Computed values

| formula | symmetry | case | measured | functional | result |
|---|---|---|---|---|---|
| ordered In0.5Ga0.5P0.5As0.5 | R3m | using the InGaPSb cell parameters | - | PET-OMat-S (machine-learned potential) | elastic stiffness constant C44 28.14 GPa |
| Li2FeS3 | C2/m | - | - | PBEsol | net magnetization 0.3 μB per atom |
| Ni2CuSn | Ama2 | - | Ni2CuSn (Fm-3m): volume 13.05 Å³/atom (diffraction) | PBE | average volume per atom 14 Å^3/atom |
| HfTa3Si8 | Amm2 | - | - | optB88-vdW | formation energy per atom -0.2 eV/atom |